Relaxed structures from a DFT study of Zr on Y's site in YOF (R-3m)

They can include metastable forms and reference structures, such as a clean host or a free molecule. Learned potentials proposed many of the starting structures, and made any amorphous part.

A periodic cell (F22O22Y21Zr, charge -5), relaxed in r2SCAN with forces of up to 0.35 eV/Å left:
66
Lattice="7.5924 -6.5752 0 -7.5924 -2.1917 6.2998 -1.8981 -7.6711 -6.2998" pbc="T T T"
F 0.126 -8.812 -5.704
Y -1.982 -9.875 -4.556
Y 1.89 -9.839 -4.588
Y 3.905 -13.213 -4.374
O -1.729 -7.767 -4.317
O -0.022 -10.926 -4.006
O 3.721 -10.916 -4.041
O 1.903 -7.657 -4.001
O -0.044 -13.134 -2.291
O -5.762 -9.896 -2.264
O 1.888 -9.873 -2.321
O -1.806 -9.765 -2.263
O 5.72 -9.764 -2.258
O -0.039 -6.702 -2.26
O 3.668 -6.615 -2.218
Zr -2.112 -7.549 -2.054
O -3.961 -6.482 -1.929
Y 3.859 -10.932 -1.756
Y -3.765 -10.807 -1.767
Y -0.088 -4.462 -1.763
Y -0.011 -10.945 -1.723
Y -5.718 -7.699 -1.742
Y 1.841 -7.718 -1.707
F -5.646 -12.082 -0.732
F -1.907 -11.964 -0.688
F -7.607 -8.762 -0.671
F 3.767 -8.783 -0.684
F 1.812 -5.492 -0.7
F 1.759 -11.971 -0.613
F 0.136 -8.871 -0.565
F -3.797 -8.765 -0.641
F -1.88 -5.471 -0.642
F 0.007 -2.201 -0.647
F -1.897 -7.681 0.525
F -1.881 -14.19 0.603
F 5.641 -7.693 0.624
F 3.733 -4.355 0.636
F -3.84 -10.951 0.664
F -5.702 -7.663 0.658
F 1.959 -7.637 0.684
F -3.809 -4.368 0.659
F -0.011 -4.377 0.674
F -0.072 -10.982 0.759
Y -7.591 -8.735 1.741
Y -5.724 -5.41 1.726
Y 1.925 -5.431 1.717
Y -1.919 -12.17 1.771
Y -3.698 -8.698 1.791
Y -0.137 -8.721 1.78
Y 3.843 -8.716 1.77
Y -1.901 -5.627 1.778
O -1.946 -9.994 2.243
O -3.912 -6.502 2.234
O 0.108 -6.531 2.214
O 1.889 -9.831 2.277
O -7.534 -6.565 2.289
O 3.73 -6.534 2.288
O -1.923 -3.369 2.267
O -5.709 -5.508 4.016
O -1.869 -5.332 4.049
O 0.093 -8.833 4.059
Y -1.916 -9.712 4.506
Y -3.678 -6.611 4.5
Y -0.113 -6.629 4.488
Y -5.688 -3.359 4.572
F -1.897 -7.653 5.735

A periodic cell (F22O22Y21Zr, charge -5, atomic moments summing to 1.5 μB), relaxed in r2SCAN with forces of up to 0.11 eV/Å left:
66
Lattice="7.5924 -6.5752 0 -7.5924 -2.1917 6.2998 -1.8981 -7.6711 -6.2998" pbc="T T T"
F 0.127 -8.801 -5.709
Y -1.986 -9.879 -4.553
Y 1.881 -9.834 -4.603
Y 3.879 -13.193 -4.413
O -1.743 -7.761 -4.349
O 3.701 -10.891 -4.074
O -0.015 -10.941 -4.022
O 1.927 -7.652 -4.018
O -0.043 -13.136 -2.287
O 1.903 -9.87 -2.344
O -1.755 -9.797 -2.271
O 0.006 -6.757 -2.273
O -5.789 -9.911 -2.245
O 5.715 -9.745 -2.227
Zr -2.195 -7.511 -2.196
O 3.717 -6.591 -2.23
O -4.021 -6.446 -2.033
Y 3.858 -10.923 -1.768
Y -3.743 -10.763 -1.788
Y -5.717 -7.719 -1.758
Y 5.684 -7.564 -1.755
Y -0.14 -4.538 -1.785
Y 0.01 -10.937 -1.729
Y 1.86 -7.725 -1.711
F -5.637 -12.068 -0.725
F -1.907 -11.981 -0.704
F -7.616 -8.755 -0.672
F 3.76 -8.779 -0.67
F 1.807 -5.506 -0.714
F 1.769 -11.951 -0.589
F -3.792 -8.72 -0.618
F -1.922 -5.509 -0.598
F 0.001 -2.188 -0.644
F 0.232 -8.931 -0.519
F -1.869 -14.17 0.589
F 5.629 -7.69 0.6
F 3.699 -4.355 0.61
F -3.808 -10.916 0.651
F -5.695 -7.654 0.658
F -1.876 -7.711 0.697
F 1.949 -7.625 0.708
F -3.806 -4.371 0.678
F -0.025 -4.401 0.66
F -0.088 -11.006 0.793
Y -7.594 -8.724 1.746
Y -5.7 -5.422 1.734
Y 1.895 -5.437 1.715
Y -1.909 -12.182 1.802
Y -0.073 -8.759 1.762
Y -3.733 -8.742 1.77
Y 3.872 -8.691 1.797
Y -1.905 -5.586 1.766
O -1.932 -9.946 2.292
O 1.887 -9.838 2.286
O -7.499 -6.559 2.288
O 0.062 -6.556 2.258
O -3.869 -6.54 2.265
O 3.695 -6.508 2.273
O -1.916 -3.398 2.25
O 0.056 -8.795 4.049
O -5.699 -5.505 4.027
O -1.882 -5.377 4.034
Y -3.738 -6.574 4.54
Y -0.068 -6.575 4.528
Y -5.712 -3.357 4.58
F -1.897 -7.636 5.698

A periodic cell (F22O22Y21Zr, charge -4, atomic moments summing to 0.8 μB), relaxed in r2SCAN with forces of up to 0.11 eV/Å left:
66
Lattice="7.5924 -6.5752 0 -7.5924 -2.1917 6.2998 -1.8981 -7.6711 -6.2998" pbc="T T T"
F 0.12 -8.821 -5.722
Y -1.972 -9.872 -4.555
Y 1.873 -9.845 -4.606
Y 3.874 -13.19 -4.427
O -1.747 -7.757 -4.361
O 3.701 -10.89 -4.076
O -0.022 -10.951 -4.022
O 1.925 -7.652 -4.028
O 1.902 -9.856 -2.351
O -0.036 -13.132 -2.282
O -1.76 -9.787 -2.276
O 0.019 -6.752 -2.28
O -5.802 -9.914 -2.245
O 5.7 -9.759 -2.227
Zr -2.188 -7.507 -2.204
O -4.017 -6.449 -2.048
Y 3.835 -10.93 -1.776
Y -3.748 -10.765 -1.8
Y -5.706 -7.721 -1.768
Y -0.146 -4.547 -1.797
Y 0.012 -10.921 -1.735
Y 1.88 -7.709 -1.731
Y 5.686 -7.623 -1.72
F -5.616 -12.058 -0.737
F -1.93 -11.986 -0.739
F -7.629 -8.76 -0.677
F 3.755 -8.764 -0.671
F 1.828 -5.507 -0.727
F -0.019 -2.171 -0.66
F 1.781 -11.933 -0.587
F -3.786 -8.73 -0.621
F -1.925 -5.548 -0.624
F 0.231 -8.908 -0.547
F -1.871 -14.151 0.595
F 5.626 -7.692 0.612
F -0.032 -4.406 0.643
F 3.689 -4.351 0.618
F -3.785 -10.92 0.663
F -5.69 -7.65 0.653
F 1.928 -7.624 0.714
F -3.786 -4.376 0.681
F -0.104 -10.996 0.774
F -1.886 -7.709 0.799
Y -3.779 -8.774 1.731
Y -0.022 -8.781 1.718
Y -7.606 -8.713 1.745
Y -1.913 -5.534 1.729
Y -5.682 -5.439 1.733
Y 1.874 -5.448 1.725
Y -1.916 -12.163 1.807
Y 3.874 -8.68 1.803
O -1.923 -9.872 2.328
O 1.884 -9.848 2.28
O -3.826 -6.575 2.295
O 0.006 -6.578 2.288
O -7.496 -6.541 2.279
O 3.685 -6.503 2.266
O -1.909 -3.395 2.26
O -3.803 -8.74 4.03
O -0.014 -8.746 4.012
O -5.709 -5.487 4.032
O -1.9 -5.497 3.989
Y -3.807 -6.543 4.579
Y -0.02 -6.536 4.563
Y -5.743 -3.326 4.571
F -1.898 -7.641 5.643

A periodic cell (F22O22Y21Zr, charge -4, atomic moments summing to 0.6 μB), relaxed in r2SCAN:
66
Lattice="7.5924 -6.5752 0 -7.5924 -2.1917 6.2998 -1.8981 -7.6711 -6.2998" pbc="T T T"
F 0.021 -8.818 -5.621
Y 1.886 -9.921 -4.554
Y 3.85 -13.163 -4.523
Y -1.844 -9.852 -4.524
Y 0.08 -6.568 -4.396
O -1.974 -7.735 -4.13
O 0.003 -11.047 -4.005
O 3.775 -10.995 -3.971
O 0.032 -13.171 -2.252
O -5.692 -9.88 -2.305
O 1.947 -9.916 -2.272
O 5.698 -9.865 -2.265
O -1.921 -9.824 -2.25
O -3.742 -6.675 -2.24
Zr -1.645 -7.562 -1.896
Y 1.81 -7.601 -1.862
Y 0.037 -4.567 -1.835
Y -3.783 -10.959 -1.71
Y 3.855 -11.015 -1.726
Y 0.025 -10.878 -1.74
Y -5.646 -7.695 -1.695
Y 5.734 -7.723 -1.701
F -5.68 -12.06 -0.679
F -1.838 -12.056 -0.731
F 1.943 -12.058 -0.676
F -7.588 -8.78 -0.67
F -0.003 -8.741 -0.654
F -3.918 -8.902 -0.572
F 3.805 -8.838 -0.647
F -1.915 -5.51 -0.625
F 0 -2.144 -0.625
F 1.943 -5.493 -0.5
F -3.713 -11.12 0.626
F 0.032 -10.881 0.616
F -5.671 -7.625 0.639
F -1.921 -14.225 0.665
F -1.893 -7.696 0.685
F 1.912 -7.713 0.717
F 5.637 -7.721 0.691
F -3.777 -4.405 0.726
F -0.004 -4.393 0.691
F 3.842 -4.412 0.679
Y -0.009 -8.792 1.724
Y 3.792 -8.798 1.726
Y -1.86 -5.488 1.746
Y -1.939 -12.073 1.759
Y -3.837 -8.74 1.791
Y -5.704 -5.573 1.823
Y 1.917 -5.526 1.781
O -5.528 -10.035 2.126
O -7.66 -6.403 2.153
O -1.882 -9.881 2.287
O 1.889 -9.874 2.297
O 0.018 -6.588 2.32
O 3.812 -6.598 2.314
O -3.714 -6.545 2.292
O -1.886 -3.303 2.312
O -5.937 -7.837 3.315
O 0.008 -8.763 4.005
O -1.888 -5.512 4.041
O -3.653 -8.839 4.065
O -5.679 -5.363 4.071
Y -3.926 -6.679 4.525
Y 0.006 -6.578 4.608
Y -5.694 -3.269 4.601
F -1.853 -7.705 5.658

A periodic cell (F22O22Y21Zr, charge -5), relaxed in r2SCAN with forces of up to 0.16 eV/Å left:
66
Lattice="7.5924 -6.5752 0 -7.5924 -2.1917 6.2998 -1.8981 -7.6711 -6.2998" pbc="T T T"
F -0.016 -8.796 -5.609
Y 1.932 -9.912 -4.589
Y 3.821 -13.275 -4.5
Y -1.973 -9.929 -4.403
O 1.9 -7.793 -4.065
O 3.802 -11.008 -3.99
O 0.098 -10.894 -3.996
O -1.795 -7.6 -4.036
O -5.778 -9.908 -2.265
O 1.939 -9.849 -2.294
O 5.687 -9.835 -2.297
O 0.102 -13.24 -2.205
O -0.241 -6.713 -2.208
O 3.877 -6.652 -2.219
O -3.728 -6.453 -2.153
O -1.797 -9.771 -1.999
Zr -2.112 -7.771 -1.895
Y -3.706 -10.968 -1.849
Y -5.578 -7.749 -1.782
Y 1.839 -7.573 -1.787
Y 0.062 -4.489 -1.796
Y 0.001 -11.027 -1.742
Y 3.796 -10.882 -1.671
Y 5.744 -7.67 -1.713
F 1.888 -12.052 -0.672
F -5.693 -12.042 -0.665
F -1.911 -12.065 -0.606
F -7.574 -8.777 -0.619
F -3.832 -8.785 -0.606
F 0.17 -8.836 -0.619
F 3.813 -8.751 -0.64
F 1.832 -5.524 -0.583
F -1.887 -5.326 -0.607
F -0.039 -2.181 -0.642
F -1.888 -7.682 0.491
F -5.681 -7.65 0.619
F 0.05 -4.334 0.642
F -1.916 -14.243 0.659
F -3.787 -10.973 0.68
F -0.021 -11.007 0.698
F 1.923 -7.665 0.712
F 5.691 -7.671 0.678
F -3.909 -4.37 0.683
F 3.754 -4.398 0.652
Y -1.962 -12.04 1.746
Y -0.002 -8.82 1.693
Y -7.486 -8.708 1.789
Y -3.899 -8.702 1.82
Y 3.759 -8.717 1.782
Y -5.691 -5.591 1.823
Y -1.794 -5.444 1.764
Y 1.77 -5.395 1.849
O -0.022 -6.708 2.236
O -3.683 -6.529 2.235
O -2.044 -3.31 2.168
O 1.855 -9.883 2.318
O -1.917 -9.829 2.286
O -7.721 -6.524 2.251
O 3.716 -6.504 2.277
O -0.01 -8.739 4.027
O -2.023 -5.566 4.07
O -5.728 -5.378 4.09
Y -3.923 -6.649 4.536
Y -0.034 -6.449 4.529
Y -5.737 -3.253 4.626
F -1.91 -7.704 5.675

A periodic cell (F22O22Y21Zr, charge -4, atomic moments summing to 0.8 μB), relaxed in r2SCAN with forces of up to 0.15 eV/Å left:
66
Lattice="7.5924 -6.5752 0 -7.5924 -2.1917 6.2998 -1.8981 -7.6711 -6.2998" pbc="T T T"
F 0.099 -8.818 -5.67
Y 1.909 -9.863 -4.573
Y -1.977 -9.86 -4.532
Y 3.872 -13.263 -4.402
O -1.723 -7.722 -4.213
O 3.775 -10.965 -3.995
O -0.001 -10.934 -3.994
O 1.912 -7.676 -3.996
O -0.012 -13.151 -2.282
O -5.756 -9.901 -2.252
O 1.9 -9.874 -2.294
O 5.713 -9.829 -2.279
O -0.059 -6.643 -2.277
O -1.8 -9.823 -2.242
O 3.672 -6.625 -2.22
O -3.908 -6.458 -2.065
Zr -2.087 -7.651 -1.976
Y -3.773 -10.832 -1.765
Y 0.007 -10.968 -1.712
Y 3.826 -10.903 -1.705
Y -5.68 -7.708 -1.746
Y 1.827 -7.704 -1.704
Y -0.036 -4.422 -1.72
F -5.653 -12.087 -0.703
F -1.888 -12.014 -0.674
F -7.588 -8.767 -0.659
F 3.786 -8.766 -0.671
F -1.892 -5.451 -0.663
F 1.841 -5.497 -0.68
F -0.004 -2.204 -0.652
F 1.816 -12.012 -0.625
F -3.78 -8.751 -0.641
F 0.066 -8.826 -0.615
F -1.899 -7.669 0.524
F 5.669 -7.689 0.638
F -1.885 -14.228 0.658
F -3.82 -10.968 0.675
F -0.033 -10.977 0.726
F -5.683 -7.671 0.671
F 1.932 -7.67 0.689
F -3.82 -4.364 0.672
F 0.003 -4.369 0.683
F 3.778 -4.372 0.667
Y -1.916 -12.126 1.738
Y -7.537 -8.762 1.723
Y -5.73 -5.425 1.742
Y 1.925 -5.435 1.729
Y -3.684 -8.694 1.805
Y -0.11 -8.711 1.78
Y 3.845 -8.737 1.778
Y -1.896 -5.624 1.784
O -1.918 -9.994 2.235
O -3.908 -6.501 2.245
O 0.107 -6.524 2.23
O 1.894 -9.848 2.294
O -7.579 -6.59 2.305
O 3.738 -6.542 2.283
O -1.918 -3.377 2.267
O -5.707 -5.516 4.028
O 0.101 -8.831 4.063
O -1.866 -5.346 4.059
Y -1.906 -9.727 4.496
Y -3.67 -6.621 4.51
Y -0.096 -6.629 4.503
Y -5.683 -3.355 4.585
F -1.892 -7.671 5.734

A periodic cell (F44O44Y43Zr, charge -5), relaxed in r2SCAN:
132
Lattice="-1.8981 -1.0959 12.5995 -11.3886 2.1917 -6.2998 3.7962 -10.9587 -6.2998" pbc="T T T"
O -7.459 -8.856 -10.567
O -7.585 -4.311 -8.551
O -5.689 -7.803 -8.523
Zr -7.779 -8.667 -8.307
Y -5.803 -5.585 -8.062
Y -3.805 -8.804 -8.008
F -1.895 -9.899 -6.991
F -3.806 -6.583 -7
F -9.486 -3.254 -6.968
F -7.585 -6.554 -6.916
F -7.568 -8.785 -5.8
F -9.377 1.029 -5.693
F -3.73 -8.725 -5.609
F -0.056 -8.741 -5.624
F -5.668 -5.463 -5.616
F -1.901 -5.479 -5.619
F -9.524 -5.447 -5.618
F -7.592 -2.2 -5.605
Y -1.917 -9.858 -4.553
Y -3.772 -6.555 -4.562
Y -9.483 -3.306 -4.556
Y -5.707 -3.318 -4.576
Y -7.602 -0.001 -4.587
Y -5.798 -9.812 -4.538
Y -7.599 -6.722 -4.521
Y -0.013 -6.588 -4.535
Y 1.984 -9.919 -4.414
O -5.588 -7.618 -4.065
O -1.899 -7.66 -3.978
O 1.83 -7.617 -4.019
O -7.595 -4.389 -4.012
O -3.787 -4.364 -4.002
O -9.478 -1.112 -4.009
O -5.678 -1.114 -4.029
O -1.914 -9.858 -2.284
O -3.805 -6.57 -2.28
O -0.017 -6.55 -2.259
O -9.502 -3.285 -2.287
O -5.69 -3.296 -2.3
O -1.9 -3.302 -2.279
O -7.558 -0.026 -2.325
O -3.806 -0.002 -2.289
O -5.594 -9.929 -2.246
O -7.598 -6.475 -2.236
O -11.28 0.053 -2.24
O 1.768 -9.792 -1.979
Y -9.409 -7.734 -1.789
Y -5.793 -7.739 -1.802
Y -1.909 -7.677 -1.719
Y 1.944 -7.667 -1.74
Y -7.606 -4.369 -1.732
Y -3.804 -4.407 -1.724
Y 0.012 -4.372 -1.723
Y -9.475 -1.07 -1.722
Y -5.686 -1.109 -1.749
Y -1.921 -1.109 -1.718
F -3.786 -8.776 -0.665
F -5.684 -5.463 -0.673
F -1.907 -5.479 -0.664
F -9.507 -5.447 -0.676
F -7.569 -2.186 -0.694
F -3.83 -2.219 -0.686
F -0.007 -2.222 -0.661
F -7.585 -8.776 -0.601
F -0.13 -8.707 -0.61
F -9.309 0.984 -0.591
F -9.484 -7.637 0.625
F -1.943 -1.141 0.641
F -0.043 -10.966 0.681
F -5.671 -7.67 0.68
F -1.97 -7.64 0.73
F -7.59 -4.381 0.677
F -3.78 -4.39 0.692
F 0 -4.424 0.688
F -9.483 -1.186 0.686
F -5.698 -1.113 0.667
Y -0.041 -8.756 1.727
Y -5.682 -5.467 1.733
Y -11.38 -2.244 1.726
Y -7.593 -2.2 1.728
Y -3.822 -8.775 1.753
Y -7.622 -8.737 1.785
Y -9.501 -5.59 1.781
Y -1.907 -5.491 1.77
Y -0.033 -2.196 1.763
Y -3.729 -2.138 1.799
O 1.78 -9.806 2.233
O -11.383 -0.13 2.22
O -5.684 -9.875 2.309
O -1.921 -9.874 2.303
O -3.81 -6.579 2.323
O -0.008 -6.571 2.31
O -7.524 -6.543 2.279
O -1.889 -3.362 2.286
O -9.484 -3.322 2.287
O -5.687 -3.293 2.282
O -7.599 -0.017 2.271
O -3.885 0.018 2.272
O -3.786 -8.769 4.035
O -0.014 -8.766 4.027
O -5.711 -5.503 4.02
O -1.906 -5.48 4.034
O -11.392 -2.196 4.007
O -7.58 -2.216 3.985
O -3.87 -2.26 4.052
Y -1.863 -3.158 4.541
Y -3.775 -0.053 4.548
Y -7.559 -0.023 4.549
Y -11.385 0.104 4.5
Y -1.873 -9.865 4.597
Y -3.811 -6.564 4.579
Y -0.003 -6.58 4.582
Y -9.495 -3.266 4.55
Y -5.72 -3.341 4.561
F -0.025 -10.968 5.643
F -1.91 -7.662 5.629
F -7.601 -4.378 5.634
F -3.815 -4.406 5.634
F 0.001 -4.371 5.593
F -9.415 -1.146 5.601
F -5.719 -1.128 5.637
F -1.911 -1.121 5.678
F -0.022 -6.577 6.97
F -5.692 -3.303 6.984
F -1.911 -3.324 6.972
F -7.588 0 6.999
Y -3.779 -4.359 8.034
Y -5.672 -1.103 8.033
Y -1.778 -1.035 8.076
O -1.915 -5.484 8.599
O -3.798 -2.198 8.589
O -1.995 -1.166 10.36

A periodic cell (F44O44Y43Zr, charge -5), relaxed in r2SCAN:
132
Lattice="-1.8981 -1.0959 12.5995 -11.3886 2.1917 -6.2998 3.7962 -10.9587 -6.2998" pbc="T T T"
O -7.47 -8.72 -10.346
O -7.584 -4.367 -8.595
O -5.909 -7.825 -8.522
Zr -7.782 -8.856 -8.224
Y -3.838 -8.693 -8.1
Y -5.617 -5.603 -8.111
F -9.478 -3.265 -6.969
F -1.882 -9.898 -6.95
F -3.831 -6.615 -6.885
F -7.567 -6.48 -6.931
F -7.575 -8.787 -5.722
F -9.47 1.084 -5.668
F 0.004 -8.779 -5.6
F -3.748 -8.735 -5.553
F -9.503 -5.481 -5.604
F -5.652 -5.477 -5.574
F -1.91 -5.508 -5.593
F -7.579 -2.207 -5.612
Y -1.907 -9.852 -4.561
Y -7.597 -6.563 -4.605
Y 0.022 -6.606 -4.567
Y -5.705 -3.311 -4.561
Y -7.56 -0.033 -4.568
Y 1.938 -9.998 -4.492
Y -3.782 -6.578 -4.534
Y -9.6 -3.217 -4.462
O -5.702 -7.687 -4.022
O -1.875 -7.662 -3.974
O 1.887 -7.689 -3.988
O -7.583 -4.399 -4.007
O -3.78 -4.386 -3.987
O -5.65 -1.128 -4.009
O -9.401 -1.032 -4.031
O -5.687 -9.877 -2.293
O -1.894 -9.873 -2.283
O -7.592 -6.603 -2.301
O -3.791 -6.59 -2.275
O 0.001 -6.561 -2.266
O -5.678 -3.299 -2.276
O -1.896 -3.296 -2.286
O -7.542 -0.026 -2.303
O -3.778 -0.021 -2.283
O 1.971 -9.745 -2.172
O -9.379 -3.356 -2.216
O -11.287 0.102 -2.036
Y -5.696 -7.692 -1.753
Y -9.498 -1.145 -1.76
Y -9.495 -7.664 -1.714
Y -1.876 -7.702 -1.697
Y 1.935 -7.614 -1.699
Y -7.561 -4.422 -1.722
Y -3.793 -4.39 -1.691
Y 0 -4.38 -1.728
Y -5.703 -1.084 -1.726
Y -1.887 -1.107 -1.723
F -7.575 -8.762 -0.698
F -3.801 -8.784 -0.696
F 0.009 -8.788 -0.69
F -9.486 -5.505 -0.673
F -5.701 -5.518 -0.698
F -1.895 -5.485 -0.683
F -7.562 -2.192 -0.66
F -3.786 -2.193 -0.688
F -0.006 -2.199 -0.691
F -9.301 1.024 -0.598
F -5.672 -7.68 0.602
F -3.852 -4.392 0.643
F 0.017 -4.383 0.614
F -1.894 -1.104 0.642
F 0.005 -10.986 0.689
F -9.512 -7.69 0.66
F -1.892 -7.716 0.661
F -7.597 -4.379 0.672
F -9.491 -1.14 0.724
F -5.701 -1.114 0.689
Y -0.011 -8.817 1.736
Y -9.532 -5.492 1.726
Y -11.379 -2.193 1.749
Y -7.571 -2.227 1.739
Y -9.477 1.083 1.686
Y -7.467 -8.723 1.796
Y -3.882 -8.709 1.828
Y -5.68 -5.6 1.819
Y -1.801 -5.457 1.802
Y -3.793 -2.181 1.78
Y -0.055 -2.256 1.877
O -5.674 -9.988 2.238
O -7.702 -6.528 2.229
O -3.693 -6.53 2.247
O -2.004 -3.315 2.186
O -1.899 -9.887 2.305
O 1.929 -9.892 2.275
O 0.004 -6.709 2.257
O -9.491 -3.288 2.305
O -5.714 -3.308 2.301
O -11.376 0.009 2.296
O -7.593 -0.014 2.289
O -3.871 0.03 2.263
O 0.025 -8.794 4.013
O -11.386 -2.189 4.021
O -7.598 -2.189 4.02
O -3.851 -2.244 4.039
O -3.703 -8.851 4.085
O -2.015 -5.549 4.076
O -5.717 -5.396 4.08
Y -3.908 -6.651 4.517
Y -0.029 -6.452 4.511
Y -1.804 -3.305 4.464
Y -3.684 -0.078 4.508
Y -1.854 -9.873 4.59
Y -9.47 -3.315 4.58
Y -5.693 -3.287 4.582
Y -11.383 0 4.606
Y -7.568 0 4.57
F 0.01 -10.994 5.628
F -7.61 -4.384 5.65
F -9.468 -1.11 5.598
F -5.68 -1.096 5.629
F -1.869 -7.698 5.66
F -3.803 -4.386 5.678
F 0.005 -4.403 5.715
F -1.906 -1.087 5.676
F -0.004 -6.574 7.007
F -5.693 -3.294 7.008
F -1.88 -3.286 7.012
F -7.557 -0.02 6.962
Y -3.788 -4.393 8.013
Y -5.692 -1.086 8.04
Y -1.878 -1.107 8.03
O -1.897 -5.487 8.593
O -3.781 -2.202 8.594
O -1.889 -1.104 10.317

A periodic cell (F22O22Y21Zr, charge -5), relaxed in r2SCAN with forces of up to 0.19 eV/Å left:
66
Lattice="7.5924 -6.5752 0 -7.5924 -2.1917 6.2998 -1.8981 -7.6711 -6.2998" pbc="T T T"
F 0.117 -8.824 -5.669
Y -1.931 -9.84 -4.512
Y 1.887 -9.83 -4.542
O -1.879 -7.701 -4.497
Y -0.041 -6.595 -4.472
Y 3.868 -13.186 -4.423
O 0.008 -10.976 -4.007
O 3.755 -10.926 -3.993
O 1.954 -7.656 -4.004
O -0.01 -13.15 -2.274
O -5.738 -9.887 -2.275
O 1.918 -9.905 -2.282
O 5.708 -9.78 -2.26
O -1.886 -9.874 -2.21
O 3.689 -6.63 -2.22
Zr -1.911 -7.622 -2.058
O -3.874 -6.557 -2.1
O 0.056 -6.54 -2.147
Y 3.868 -10.972 -1.736
Y -3.788 -10.877 -1.738
Y -0.009 -10.935 -1.736
Y -5.706 -7.698 -1.707
Y 1.843 -7.729 -1.727
Y -0.042 -4.383 -1.728
F -5.662 -12.099 -0.703
F -1.886 -12.007 -0.688
F 1.852 -12.031 -0.654
F -7.596 -8.779 -0.657
F 0.013 -8.797 -0.658
F 3.744 -8.815 -0.684
F -3.857 -8.797 -0.629
F -1.893 -5.431 -0.643
F 1.932 -5.43 -0.645
F 0.018 -2.187 -0.647
F -1.904 -7.662 0.504
F -1.898 -14.158 0.599
F 5.586 -7.731 0.607
F -3.814 -10.998 0.673
F -0.014 -10.959 0.686
F -5.723 -7.651 0.693
F 1.917 -7.665 0.669
F -3.814 -4.38 0.681
F 0.004 -4.37 0.689
F 3.833 -4.378 0.705
Y 3.816 -8.765 1.745
Y 1.95 -5.453 1.726
Y -5.733 -5.434 1.733
Y -1.912 -12.147 1.755
Y -3.689 -8.7 1.783
Y -0.132 -8.7 1.774
Y -1.89 -5.617 1.783
O -1.916 -9.992 2.219
O -3.904 -6.506 2.243
O 0.119 -6.519 2.225
O 1.881 -9.842 2.283
O 3.761 -6.587 2.314
O -7.564 -6.535 2.301
O -1.93 -3.344 2.285
O -5.689 -5.491 4.015
O 0.102 -8.833 4.051
O -1.871 -5.361 4.06
Y -1.907 -9.727 4.503
Y -3.68 -6.631 4.506
Y -0.086 -6.633 4.504
Y -5.675 -3.337 4.582
F -1.887 -7.672 5.716

A periodic cell (F44O44Y43Zr, charge -4, atomic moments summing to 0.6 μB), relaxed in r2SCAN with forces of up to 0.10 eV/Å left:
132
Lattice="-1.8981 -1.0959 12.5995 -11.3886 2.1917 -6.2998 3.7962 -10.9587 -6.2998" pbc="T T T"
O -7.665 -8.817 -10.436
O -7.593 -4.341 -8.582
Y -3.912 -8.662 -8.165
Zr -7.356 -8.639 -8.208
Y -5.655 -5.643 -8.164
F -1.853 -9.914 -6.963
F -9.489 -3.3 -6.978
F -7.614 -6.583 -6.931
F -3.754 -6.553 -6.816
F -9.496 1.041 -5.67
F -7.603 -8.782 -5.632
F -3.781 -8.788 -5.597
F 0.002 -8.766 -5.609
F -9.502 -5.486 -5.604
F -5.707 -5.47 -5.591
F -1.866 -5.46 -5.583
F -7.605 -2.224 -5.621
Y -5.679 -9.856 -4.591
Y -1.88 -9.872 -4.586
Y -7.585 -6.587 -4.588
Y -3.802 -6.59 -4.557
Y -0.01 -6.576 -4.558
Y -9.498 -3.307 -4.552
Y -5.694 -3.303 -4.587
Y -7.613 -0.035 -4.572
Y 1.963 -9.849 -4.53
O -5.697 -7.677 -3.998
O -1.9 -7.677 -3.998
O 1.851 -7.644 -4.02
O -7.599 -4.392 -4.01
O -3.794 -4.394 -4.001
O -9.495 -1.158 -4.022
O -5.675 -1.12 -4.027
O -5.674 -9.869 -2.294
O -1.874 -9.87 -2.3
O 1.944 -9.935 -2.262
O -7.591 -6.57 -2.289
O -3.791 -6.586 -2.269
O 0.007 -6.591 -2.274
O -9.498 -3.279 -2.283
O -5.704 -3.296 -2.303
O -1.898 -3.304 -2.29
O -7.555 -0.019 -2.302
O -3.776 -0.026 -2.311
O -11.427 0.059 -2.258
Y 1.995 -7.73 -1.768
Y -5.706 -1.08 -1.756
Y -9.493 -0.993 -1.773
Y -9.478 -7.676 -1.715
Y -5.698 -7.679 -1.715
Y -1.874 -7.69 -1.719
Y -7.608 -4.366 -1.726
Y -3.809 -4.389 -1.725
Y 0.017 -4.407 -1.722
Y -1.887 -1.11 -1.738
F -7.589 -8.777 -0.727
F -3.764 -8.792 -0.695
F 0.033 -8.791 -0.698
F -9.505 -5.464 -0.694
F -5.699 -5.453 -0.7
F -1.893 -5.484 -0.689
F -3.814 -2.21 -0.717
F -0.008 -2.214 -0.706
F -7.591 -2.144 -0.708
F -9.501 1.079 -0.638
F -9.527 -7.654 0.634
F -5.637 -7.644 0.584
F -7.61 -4.283 0.613
F -1.937 -1.139 0.633
F -0.01 -10.93 0.71
F -1.859 -7.68 0.669
F -3.774 -4.375 0.665
F 0.006 -4.405 0.673
F -9.485 -1.094 0.693
F -5.681 -1.111 0.68
Y -0.012 -8.777 1.743
Y -9.523 -5.486 1.739
Y -11.371 -2.184 1.75
Y -7.575 -2.205 1.719
Y -3.786 -2.207 1.721
Y -3.873 -8.739 1.808
Y -5.701 -5.575 1.803
Y -1.882 -5.462 1.754
Y 0.045 -2.155 1.775
Y -7.532 -8.737 1.882
O -5.574 -10.02 2.113
O -7.663 -6.397 2.125
O -1.883 -9.877 2.289
O 1.908 -9.868 2.297
O -0.003 -6.583 2.306
O -3.711 -6.537 2.263
O -9.485 -3.266 2.293
O -5.695 -3.282 2.263
O -1.883 -3.286 2.29
O -11.373 0.006 2.3
O -7.576 -0.001 2.28
O -3.781 -0.009 2.276
O -5.922 -7.811 3.28
O 0.017 -8.767 4.013
O -1.901 -5.481 4.027
O -5.671 -5.349 4.045
O -11.38 -2.195 4.021
O -7.58 -2.179 3.997
O -3.781 -2.203 3.964
O -3.666 -8.828 4.053
Y -3.931 -6.659 4.503
Y -3.735 -0.021 4.546
Y -1.875 -9.886 4.58
Y -0.022 -6.558 4.577
Y -9.462 -3.309 4.565
Y -5.679 -3.268 4.558
Y -1.887 -3.272 4.569
Y -11.375 0.002 4.587
Y -7.567 -0.001 4.564
F 0.008 -10.987 5.608
F -1.866 -7.671 5.649
F 0.019 -4.358 5.613
F -7.592 -4.335 5.642
F -9.467 -1.111 5.598
F -5.624 -1.108 5.594
F -3.773 -4.351 5.652
F -2.041 -1.194 5.702
F -7.495 -0.072 6.911
F -0.012 -6.532 6.986
F -5.678 -3.291 6.998
F -1.858 -3.337 7.027
Y -3.784 -4.394 8.027
Y -5.69 -1.089 8.022
Y -1.877 -1.087 8.009
O -1.884 -5.484 8.62
O -3.77 -2.201 8.576
O -1.89 -1.106 10.308
